Computed values

AlSiTe (space group R3̄m); r²SCAN+rVV10; calculated minimum direct energy gap 1.557 eV
Ga2PSb (space group Cm); GW (G0W0 from HSE06); calculated minimum direct energy gap 1.399 eV
carborundum (SiC) (space group Imm2), (010)-plane biaxial strain: +2.25%, cell clamped out of plane; PBE0; calculated minimum direct energy gap 3.309 eV; vs measured: unstrained SiC (3C, F-43m): smallest direct gap = 5.8 eV (X5v-X1c critical point transition, assigned with band calculation, reflectivity)
CaPdTe (space group F4̄3m); B1WC; calculated minimum direct energy gap 0.955 eV
KGeH3 (space group R3m); GW (G0W0 from r²SCAN); calculated minimum direct energy gap 3.356 eV
Ag₂InBS₄ (space group I4̄); GW (G0W0 from HSE06); calculated minimum direct energy gap 2.661 eV
gahnite (zinc aluminate), -3% (110) biaxial strain; r2SCAN; calculated minimum direct energy gap 4.810 eV
Ge₃Si (space group P4̄m2), uniaxially strained by +3% along [001], zero transverse strain; r2SCAN; calculated minimum direct energy gap 0.757 eV
O1-nickel(IV) oxide; rVV10 (remark: doubtful: it relaxed to a cell whose proportions differ from the given one's by over 8%); calculated minimum direct energy gap 0.836 eV
InGaNAs (space group Pmc2₁); HSE12s; calculated minimum direct energy gap 0.433 eV
chalcopyrite copper aluminium ditelluride, P = 1.5 GPa; DD-r²SCANH; calculated minimum direct energy gap 2.221 eV; vs measured: CuAlTe2 (I-42d) at ambient pressure: band gap = 2.06 eV (approximate)
Ti₂ZrS₄Se₂ (space group P3m1); r²SCAN+D3(BJ) (remark: doubtful: the gap is so narrow that the bands may be crossed or inverted); calculated minimum direct energy gap 0.191 eV
Cd3Hg2SeTe4 (space group R3m), -2.4% biaxial strain in the (10-10) plane; HSE06; calculated minimum direct energy gap 0.599 eV; ΔE vs. the undeformed cell 8.188 meV per atom; average in-plane stress (tensile positive) -1.605 GPa
Ca₂NI (space group P6₃/mmc); B3LYP; calculated minimum direct energy gap 4.019 eV
MgGaAlSeS₂Te (space group P1), (001)-plane biaxial strain: +1.6%, cell clamped out of plane; r2SCAN; calculated minimum direct energy gap 2.522 eV
In₃GaAl₃As₇ (space group R3m), lattice parameters set to In₃GaAl₃Sb₇ values; PBE0-1/3+SOC; calculated minimum direct energy gap 0.479 eV
β-TaNO (space group P2₁/c), -2% (001) biaxial strain; DD-r²SCANH; calculated minimum direct energy gap 3.375 eV; vs measured: unstrained TaNO (P21/c): smallest direct gap = 2.67 eV (powder, optical)
CaBi2O6 (space group P-31m), +0.5% biaxial strain in the (0001) plane; HSE06; calculated minimum direct energy gap 2.971 eV; ΔE vs. the undeformed cell 0.587 meV per atom; average in-plane stress (tensile positive) 1.276 GPa
ZnMg3S3Se (space group R3m); sX-LDA; calculated minimum direct energy gap 2.858 eV
Rb₂Li₂SnO₄ (space group C2/m); DD-RSH-CAM; calculated minimum direct energy gap 6.459 eV
orthorhombic perovskite lanthanum gallium oxide, +0.75% (001) biaxial strain; HSE06; calculated minimum direct energy gap 5.500 eV; vs measured: unstrained LaGaO3 (orthorhombic perovskite, Pnma): band gap = 4.4 eV
Ag2Te3Mo3O16 (space group C2); GW (G0W0 from r²SCAN); calculated minimum direct energy gap 3.609 eV; vs measured: band gap = 2.85 eV
Na₂Cu₂SeTe (space group P6̄m2); HSE06; calculated minimum direct energy gap 0.677 eV
LiTiPdGa (space group F4̄3m); TPSS; calculated minimum direct energy gap 1.253 eV
delafossite AgInO2 (space group R-3m), -0.8% biaxial strain in the (11-20) plane; r2SCAN; calculated minimum direct energy gap 1.543 eV; vs measured: unstrained AgInO2 (3-layer polytype, R-3m): smallest direct gap = 3.0 eV (powder, diffuse reflectance)
GaBP₂ (space group P3m1), -1.5% (0001) biaxial strain; MN15-L; calculated minimum direct energy gap 1.167 eV
Mg6NPSb2 (space group Fm-3m), on the lattice of Mg6NPBi2; DD-r²SCANH; calculated minimum direct energy gap 1.403 eV
BaSrAl₂Ga₂O₈ (space group P3̄), +0.5% (0001) biaxial strain; HSE06; calculated minimum direct energy gap 5.355 eV
InAl₅PAs₅ (space group Pmm2), P = 2 GPa; DD-r²SCANH; calculated minimum direct energy gap 2.193 eV
Cd₄MgS₄Se (space group R3m), (112̄0)-plane biaxial strain: +2.4%, cell clamped out of plane; HSE06; calculated minimum direct energy gap 1.657 eV
FrK₄Br₅ (space group Immm); PBEsol0; calculated minimum direct energy gap 5.819 eV
Al2PSb (space group R3m); HSE06; calculated minimum direct energy gap 1.074 eV